Simulation summary

Crystal	Symmetry	System	lab value	Functional	Remark	Result
Ga3BP4	#38	In substitutional on B, 1 out of 4	-	HSE06	-	computed largest gap near EF 1.845 eV; computed energy gap between occupied and unoccupied states 1.845 eV
K2HN3C3O3	#63	As substitutional on C (site 2 of 2), 1 out of 6	undoped K2HN3C3O3 (Cmcm): optical gap 4.94 eV (UV absorption cut-off edge)	r2SCAN	-	computed largest gap near EF 2.607 eV; computed energy gap between occupied and unoccupied states 0.873 eV
Bi3AsS6	Cmc21	Sb substituting for Bi (site 1 of 2), 8.33% Sb	-	TASK	doubtful: the cells may differ in a second way, such as a distortion that only some of them made, so their differences needn't come from the stated change	computed largest gap near EF 2.071 eV; computed energy gap between occupied and unoccupied states 2.071 eV
VKCl6	#216	-	-	HSE12s	-	computed largest gap near EF 1.951 eV; computed energy gap between occupied and unoccupied states 1.951 eV
CuInTe2	I-42d	Ta substituting for In, 1 in 8	undoped CuInTe2 (I-42d): band gap 0.95 eV	HSE06	-	computed largest gap near EF 0.736 eV; computed energy gap between occupied and unoccupied states 0.736 eV; total spin moment per cell 2 μB; largest on-site spin moment 1.317 μB
alpha-cristobalite germanium dioxide	-	Pb substitutional on Ge, 1 out of 8	undoped GeO2 (rutile, P42/mnm): band gap 4.68 eV	HSE06	-	computed largest gap near EF 4.185 eV; computed energy gap between occupied and unoccupied states 4.185 eV
kesterite copper zinc germanium sulfide	#82	Cd substitutional on Ge, 1 out of 4	undoped Cu2ZnGeS4 (I-4): band gap 2.11 eV (10 K, optical transmission)	r2SCANh	-	computed largest gap near EF 1.209 eV; computed energy gap between occupied and unoccupied states 0.000 eV
ordered CsMg0.5Cd0.5P	#115	neutral P-site vacancy, supercell of 24 atoms	-	DD-r2SCANH	doubtful: the run may have ended in a false, metastable or unconverged electronic or spin state	computed largest gap near EF 0.855 eV; total spin moment per cell 0.000 μB; largest on-site spin moment 0.000 μB